Simulation summary

Crystal	Symmetry	System	Functional	Remark	Result	observed
tantalum scandium sulfide TaScS2	P-6m2	-	r²SCAN	-	crystal density 6.026 g/cm³; average nearest-neighbour interatomic distance 2.502 Å; cell parameter a 3.345 Å; c lattice constant 8.246 Å; average distance from the Sc site to its 2 nearest neighbors 2.569 Å	-
InAl2N3	P3m1	-	PET-OMAD-S (machine-learned potential)	-	mean atomic volume 12.1 Å³ per atom	-
antifluorite Li2S	Fm-3m	(110)-plane biaxial strain: +3%, cell clamped out of plane	GGA-PBEsol	without LO-TO splitting	highest phonon wavenumber at q = 0 (without LO–TO splitting) 368 cm⁻¹	unstrained Li2S (Fm-3m): highest zone-centre phonon = 373 cm⁻¹ (powder, Raman spectroscopy)
cubic CdSe	F-43m	-0.5% (001) biaxial strain	PET-OMAD-S (machine-learned potential)	-	mean atomic volume 28.1 Å³ per atom	unstrained CdSe (P63mc): volume = 28.05 Å³/atom (diffraction)
NaAsCO	R3m	-	GGA-PBEsol	-	softest optical mode frequency at q = 0 (negative if unstable) 10.68 cm⁻¹; direction-averaged optical dielectric constant 2.587; long-wavelength refractive index n∞ averaged over polarisation directions 1.608; birefringence (ne − no) 0.152	-
C15 ZrZn2	Fd-3m	-	r²SCAN	-	mean atomic volume 16.5 Å³ per atom	volume = 16.86 Å³/atom (diffraction)
intermetallic Cu2RhPt	I4/mmm	-	GGA-PBEsol	-	bulk modulus 223 GPa	-
intermetallic Ti2Li	P63/mmc	-	GGA-PBEsol	-	softest optical mode frequency at q = 0 (negative if unstable) 40.27 cm⁻¹	-
diamond (C)	-	external pressure of 9 GPa	PET-OMAD-S (machine-learned potential)	-	mean atomic volume 5.5 Å³ per atom	C (Fd-3m) at ambient pressure: volume = 5.67 Å³/atom (313 K, diffraction)
rock-salt LuS	Fm-3m	+0.75% biaxial strain in the (001) plane	GGA-PBEsol	-	crystal density 9.075 g/cm³; average nearest-neighbour interatomic distance 2.650 Å; minimum first-shell coordination distance d_min of Lu 2.650 Å; longest Lu–X distance (X = first-shell neighbor) 2.673 Å; perpendicular strain ε⊥ along the (001) normal -0.137 %	-
MgCN2	R-3m	-	r²SCAN	-	mean atomic volume 10.8 Å³ per atom	-
alpha-Ti	-	external pressure of 9 GPa	MEAM (force field)	-	softest optical mode frequency at q = 0 (negative if unstable) 179.2 cm⁻¹	-
TaSiAs	P4/nmm	-	PET-OMAD-S (machine-learned potential)	-	C44 99.27 GPa; ν (Hill average) 0.256; isotropic aggregate VP 5.393 km/s; isotropic aggregate VS 3.090 km/s; elastic Debye temperature θD 406.9 K	-
wurtzite HgS	P63mc	-	PBE0	-	theoretical electronic band gap 0.82 eV	HgS (hexagonal, P3121): band gap = 2.0 eV (300 K)
ordered W0.5Mo0.5C	Imm2	-	GGA-PBE	-	DOS near EF (about ±0.2 eV) 0.185 states/eV per atom; average electron speed at the Fermi level 5.271 10⁵ m/s	-
palladium gold tin antimonide PdAuSnSb	P3m1	-	PET-OMAD-S (machine-learned potential)	-	C44 30.76 GPa; ν (Hill average) 0.375; isotropic aggregate VP 3.556 km/s; isotropic aggregate VS 1.589 km/s; elastic Debye temperature θD 192.8 K	-